Benchmark for iodosodalite (Na4Al3Si3O12I)

### Volume
| source | value | notes |
|---|---|---|
| r²SCAN | 15.88 Å³/atom | calculated |
| experiment | 16.02 Å³/atom | 293 K, diffraction |